Simulation summary

According to DFT-PBEsol, CrB-type VB has an a-axis lattice constant of 3.016 Å, a lattice parameter b of 7.975 Å, a c-axis lattice parameter of 2.949 Å, a density ρ of 5.783 g cm⁻³ and an average nearest-neighbour interatomic distance of 1.999 Å. In the lab, VB (Cmcm) shows a = 3.062, b = 8.05, c = 2.973 Å (295 K, diffraction, on the paper's own axes) and a density of 5.6 g/cm³ (specific gravity).
At the PET-MAD-S 1.6 (machine-learned potential) level, GeS2 in P3121 shows a B0 of 31 GPa. Experiment gives GeS2 (amorphous) a bulk modulus of 13.5 GPa.
According to SCAN, Pd2Sn in P63/mmc (remark: doubtful: it includes the strain energy of another functional's geometry) has a formation enthalpy of -0.49 eV atom⁻¹.
At the r2SCAN-L level, Hg3PdGa2Al3 in P-62m shows a formation enthalpy of 0.04 eV atom⁻¹.
At the DFT-r2SCAN level, CoOsZr2 in R-3m (biaxial ε∥ = +3%, (110) plane) (remark: not the ground state) shows a magnetic moment per atom of 0.00 μB/atom.
According to r2SCAN+rVV10, ZnPb2Te3 in Immm has a mean density of states in a window of roughly ±0.2 eV centred on EF of 0.072 states/eV per atom.
At the SCAN level, TiMoN2 in P-3m1 (remark: doubtful: it includes the strain energy of another functional's geometry) shows a formation enthalpy of -1.14 eV atom⁻¹.
At the r2SCAN+D3(BJ) level, C7H5IO2 in P2_1 (3 GPa) shows a wavenumber of the lowest-lying optical phonon at the Brillouin zone centre (negative if imaginary) of 38.55 1/cm.
According to TASK, BiSF in P3m1 has an absorption edge at α = 10 μm⁻¹ of 3.492 eV, an optical reflectivity at a wavelength of 589 nm of 21.02 %, an index of refraction at 589 nm of 2.693, an optical constant k at λ = 589 nm of 0.000, an index of refraction at 193 nm of 2.389 and an optical constant k at λ = 193 nm of 2.004.
According to PET-MAD-S 1.6 (machine-learned potential), Sn4AgRu2 in R-3m has a Hill-averaged shear modulus GH of 31.83 GPa, an E_VRH of 86.03 GPa, a c11 of 116.4 GPa, a c12 of 76.01 GPa, a c13 of 82.12 GPa and a c33 of 172.1 GPa.
According to EAM (force field), Co5MoTi6 in Immm has a Hill-averaged shear modulus GH of 34.25 GPa, an E_VRH of 94.29 GPa, a ν_VRH of 0.377, a polycrystalline P-wave velocity of 5.215 km s⁻¹, a transverse sound velocity vt of the polycrystalline aggregate of 2.320 km s⁻¹ and an elastic-constant Debye temperature TD of 317.9 K.
At the PET-OMat-S+D3(BJ) (machine-learned potential) level, ZrTeSe4 in C2/m (biaxial ε∥ = +3%, (100) plane) shows an energy relative to the unstrained structure of 14.60 meV atom⁻¹ and an average in-plane stress (σxx + σyy)/2 (tensile > 0) of 2.910 GPa.
According to DFT-r2SCAN, Pt3SiGe4 in Pm has an elastic-constant Debye temperature TD of 252.5 K.
According to BEEF-vdW, Ga5N2PSb2 in R3m (at 7.5 GPa) has a mean density of states in a window of roughly ±0.2 eV centred on EF of 0.276 states/eV per atom.
According to PBEsol+D3(BJ), Ag4Sn in C2/m (+3.6% biaxial strain in the (100) plane) has a mean density of states in a window of roughly ±0.2 eV centred on EF of 0.271 states/eV per atom.
At the PET-OMat-S (machine-learned potential) level, Bi2TeO6 in Aea2 shows a wavenumber of the lowest-lying optical phonon at the Brillouin zone centre (negative if imaginary) of -47.20 1/cm.
At the optB88-vdW level, AlZnBa2 in Imm2 (remark: without LO-TO splitting) shows a highest optical phonon frequency at Γ of 202 1/cm.
At the TPSS level, PtCo2Mo in I4/mmm (10 GPa) shows a magnetic moment per atom of 0.00 μB/atom.
According to DFT-PBEsol, NiPt5Cu4 in P4/mmm has a wavenumber of the lowest-lying optical phonon at the Brillouin zone centre (negative if imaginary) of 43.14 1/cm.
According to LDA (VWN), Sn3U in Pm-3m (remark: not the ground state) has a calculated electronic band gap of 0.00 eV. Experiment gives it a band gap of 0 eV (a metal, no gap).
According to r2SCAN+D3(BJ), β-V2O5 (+2% (001) biaxial strain, out-of-plane dimension fixed) has a hole conductivity effective mass (directional harmonic mean) of 2.273 mₑ, an energy relative to the unstrained structure of 7.382 meV atom⁻¹ and an average in-plane stress (σxx + σyy)/2 (tensile > 0) of 5.531 GPa.
According to MACE-MPA-0 (machine-learned potential), Sn4AuPd5 in Immm has a Hill-averaged shear modulus GH of 31.44 GPa, an E_VRH of 85.23 GPa, a ν_VRH of 0.355, a polycrystalline P-wave velocity of 3.720 km s⁻¹, a transverse sound velocity vt of the polycrystalline aggregate of 1.762 km s⁻¹ and an elastic-constant Debye temperature TD of 218.4 K.
According to MACE-MPA-0 (machine-learned potential), Hf3O5 in C2/c (remark: without LO-TO splitting) has a highest optical phonon frequency at Γ of 490 1/cm.
According to BLYP, NbHf2YO8 in I-4m2 (remark: doubtful) has a hole conductivity effective mass (directional harmonic mean) of 8.617 mₑ.